First-principles data

compound, space group, experiment, functional, volume [Å³ per atom]
ScIn2AlN4, Pmmm, -, PBEsol, 11.5
Cs2TeBr3Cl3, Fmm2, -, PBEsol, 33.8
orthorhombic PdGe, -, volume 15.75 Å³/atom (diffraction), PBEsol, 15.8
hexagonal TaB2, -, volume 8.81 Å³/atom (diffraction), PET-MAD-S 1.6 (machine-learned potential), 9.1
BaSr2Sn3O9, P-3m1, -, PBE, 14.0
C11b Cr2Al, I4/mmm, -, PBEsol, 12.2
Ag5In3, P-3m1, -, PBE, 21.1
Li4Mg8GaAg3, Pm-3m, -, PET-MAD-S 1.6 (machine-learned potential), 18.0
Ag4SO, P-43m, -, LDA, 20.4
Al, C2/m, Al (Fm-3m): volume 16.41 Å³/atom (diffraction), MEAM (force field), 16.5
cubic BaZrO3, Pm-3m, volume 14.73 Å³/atom (diffraction), MACE-MPA-0 (machine-learned potential), 15.4
Zn6MoWN8, Pm, -, PBEsol, 12.0
Co3Cu, Pm-3m, -, EAM (force field), 11.3
WTeMo2O12, Cm, -, PBEsol, 13.8
Ti3Ni3GeSi2, P-6, -, MACE-MPA-0 (machine-learned potential), 13.4
YAlN2, R-3m, -, PBEsol, 11.3
CaTiN2, I-42d, "CaTiN2 (Pmmn): volume 13.41 Å³/atom (293 K, diffraction)", PBEsol, 14.0
NaLiTaNbO6, R3, -, revPBE, 12.0
Ga5PAs4, R3m, -, PBE, 23.1
Sn3PbSSe2Te, Pmmm, -, LDA, 26.4
BaPbTi2O6, I4mm, -, PBE, 14.2
Ta2W3Mo, Cmm2, -, PBEsol, 16.2
diamond-cubic Ge, -, "volume 22.64 Å³/atom (298 K, diffraction)", PET-OMat-S (machine-learned potential), 24.0
La3Pb7, Cmmm, -, r2SCAN, 30.9
TaWTe4, Pmn21, -, PBE, 27.7
Al5InN6, P31m, -, PBE, 11.4
LiMg2, P63/mmc, -, PBE+D3(BJ), 20.3
BiSbTe3, P2/m, -, r²SCAN+D3(BJ), 33.9
TiMoN, I4_1md, -, r2SCAN, 12.0
Sn8Sb4BrCl3, R-3m, -, MACE-MPA-0 (machine-learned potential), 31.0
TaNb3P3N, Pm, -, r2SCAN, 14.7
WMoO6, Pmc21, -, rVV10, 12.9